First-principles data

1. ordered LiMgHg₀.₅Cd₂.₅ (space group R-3m, No. 166): r²SCAN cell volume per atom 20.1 Å3/atom
2. SiB4P3 (space group P-43m): r²SCAN cell volume per atom 11.9 Å3/atom
3. TaNbO4Br2 (space group Amm2): HSE06+D3 cell volume per atom 16.6 Å3/atom
4. BiHNbTe (space group R3m, No. 160): GGA-PBE cell volume per atom 22.1 Å3/atom
5. Hg₂PdSr (space group Cmcm, No. 63): r²SCAN cell volume per atom 24.0 Å3/atom
6. half-Heusler PdSbSc (space group F-43m, No. 216): r²SCAN cell volume per atom 21.4 Å3/atom
7. titanium monotelluride (TiTe) (space group P4/nmm, No. 129): r²SCAN+rVV10 cell volume per atom 22.6 Å3/atom [lab value: TiTe (P63/mmc): volume 20.34 Å³/atom (diffraction)]
8. Li3Sn (space group P3m1): r²SCAN cell volume per atom 17.8 Å3/atom
9. CuHoSb₂ (space group P4/nmm, No. 129): r²SCAN+rVV10 cell volume per atom 22.2 Å3/atom
10. B8 magnesium telluride: GGA-PBE cell volume per atom 26.7 Å3/atom [lab value: MgTe (P63mc): volume 33.00 Å³/atom (diffraction)]
11. NbO₁₀PV₂ (space group P4/n, No. 85): r²SCAN+rVV10 cell volume per atom 11.8 Å3/atom
12. AuCu₄Ti (space group F-43m, No. 216): r²SCAN cell volume per atom 13.1 Å3/atom
13. Rh₃Te₄ (space group C2/m, No. 12): r²SCAN cell volume per atom 22.2 Å3/atom
14. Ba₃Ge₄K (space group P2/m, No. 10): r²SCAN cell volume per atom 32.8 Å3/atom
15. K₉Se (space group P-3m1, No. 164): r²SCAN cell volume per atom 68.6 Å3/atom
16. CaMoPt (space group F-43m): GGA-PBE cell volume per atom 22.1 Å3/atom
17. CsSe₃YZn (space group Cmcm, No. 63): r²SCAN cell volume per atom 30.5 Å3/atom [lab value: volume 29.82 Å³/atom (153 K, diffraction)]
18. Y2PtH4 (space group I4/mmm): r²SCAN cell volume per atom 11.7 Å3/atom
19. CaBN (space group C2/m): r²SCAN cell volume per atom 13.3 Å3/atom
20. Er₂Mg₅Sr (space group P4/mmm, No. 123): r²SCAN cell volume per atom 27.8 Å3/atom
21. CsCl-type HgLi: r²SCAN cell volume per atom 17.9 Å3/atom [lab value: volume 17.76 Å³/atom (diffraction)]
22. SbTiZr (space group P4/nmm, No. 129): r²SCAN+rVV10 cell volume per atom 20.4 Å3/atom
23. Tl4BS3Br (space group R3m): r²SCAN cell volume per atom 29.2 Å3/atom
24. Li5P2 (space group R-3m): r²SCAN cell volume per atom 14.6 Å3/atom